Calculated properties

Q: What does HSE give for Bi substituting for Ge (site 2 of 3) in Ge3Sb2SeTe5 in P1 (1 in 9)?
A: The N(E) within ~0.4 eV of E_F is 0.309 states/eV per atom.

Q: What does r2SCAN+D4 give for the (110) surface of GaAl4N5 in I4/m (13.7 Å film)?
A: The ionisation energy is 5.3 eV.

Q: What does HISS give for Pb substituting for Ga (Pb_Ga) in La5Ru2Ga in Fmmm (1 in 4) (remark: doubtful: the cells may differ in a second way, such as a distortion that only some of them made, so their differences needn't come from the stated change)?
A: The N(E) within ~0.4 eV of E_F is 0.636 states/eV per atom.

Task: estimate the GGA-PBEsol result for the (010) surface of In3Ga2P3Sb2 in Cm (4.2 Å film).
Answer: E_vac − E_CBM 3.7 eV

Task: estimate the r2SCAN+rVV10+SOC result for neutral antisite Mg on the Ca sublattice (Mg_Ca) in Ca2MgGa3Al4 in P-4m2 (30-atom cell).
Answer: N(E) within ~0.4 eV of E_F 0.260 states/eV per atom

Q: What does HSE give for As substituting for Se (As_Se) (site 2 of 9) in a sheet of HfSn4SSe9 (1 in 18) (remark: doubtful: the k-mesh, or the interpolation on it, may be too coarse)?
A: The work function φ is 6.1 eV.

Q: What does vdW-DF2 give for Sc8Te in P-62m?
A: The calculated band gap E_g is 0.0 eV.

Q: What does GGA-PBEsol give for Rh2Co in P-3m1?
A: The formation energy from the elements is 0.1 eV atom⁻¹.

Task: estimate the r2SCAN+SOC result for In substituting for Ag (site 2 of 3) in Pd3Ag5 in Cmmm (1 in 20) (remark: doubtful: it includes the strain energy of another functional's geometry).
Answer: ΔE_sub -1.2 eV

Q: What does r²SCAN give for a neutral B vacancy defect (Vac_B) in MgRh2PdB in P4/mmm (30-atom cell, from the pure elements)?
A: The formation energy E_f is 1.4 eV.

Task: estimate the r²SCAN result for Ba3Ag2Sn2 in C2/m.
Answer: N(E) within ~0.2 eV of E_F 0.571 states/eV per atom

Task: estimate the optPBE-vdW result for N substituting for O (N_O) in Cs4RhO4 in I4/m (1 in 16) (remark: not the ground state; doubtful: it includes the strain energy of another functional's geometry).
Answer: ΔE_sub 3.7 eV

Q: What does r2SCAN+rVV10 give for a neutral Ga vacancy defect (Vac_Ga) (site 2 of 2) in In2Ga3P5 in I-4m2 (30-atom cell) (remark: doubtful: the moment doesn't fit the electron count, so bands are partly filled on this k-mesh)?
A: The net spin magnetic moment per cell is 2.717 Bohr magnetons and the highest spin moment of any atom is 0.320 Bohr magnetons.

Q: What does GGA-PBEsol give for the (0001) surface of YbHg3 in P63/mmc (9.9 Å film)?
A: The N(E) within ~0.2 eV of E_F is 0.508 states/eV per atom.

Task: estimate the HSE result for the (10-10) surface of Zr3RuRh2 in P-3m1 (11.9 Å film).
Answer: work function φ 3.7 eV

Task: estimate the r²SCAN result for the (110) surface of Au8Ag in I4/mmm (12.2 Å film).
Answer: N(E) within ~0.2 eV of E_F 0.289 states/eV per atom

Q: What does HSE12s give for a neutral Au vacancy defect (Vac_Au) in Sr2AuSb in Fm-3m (32-atom cell)?
A: The highest spin moment of any atom is 0.031 Bohr magnetons.

Task: estimate the RPA@r2SCAN result for CsRbH2Cl4 in I422.
Answer: formation energy from the elements -1.4 eV atom⁻¹

Q: What does MS-PBEl give for a neutral Al vacancy defect (Vac_Al) (site 7 of 8) in Ti3CuAl8 in Imm2 (24-atom cell)?
A: The N(E) within ~0.4 eV of E_F is 0.482 states/eV per atom.

Q: What does GGA-PBEsol give for RhAs2 in P21/c?
A: The volume per atom is 17 Å3/atom.

In experiments on Mg2TiO4 (P4122), a = 5.975, c = 8.414 Å (powder diffraction).
Q: What does r²SCAN give for tetragonal Mg2TiO4?
A: The lattice constant a is 5.974 Å and the c-axis lattice parameter is 8.392 Å.

Q: What does mBEEF give for a (101) film of Y3Rh2Sn (about 10 Å thick (on the ordered crystal's own axes), with Pt for the outermost Rh)?
A: The calculated band gap E_g is 0.0 eV.

Task: estimate the DD-RSH-CAM result for S substituting for O (S_O) in Ca4OCl6 in P63mc (1 in 4).
Answer: calculated max. energy gap near E_F 7.010 eV and calculated occupied-unoccupied gap 7.010 eV

Q: What does HSE give for Cl substituting for Se (Cl_Se) in InAlSe2 in I4/mcm (1 in 16)?
A: The N(E) within ~0.4 eV of E_F is 0.041 states/eV per atom.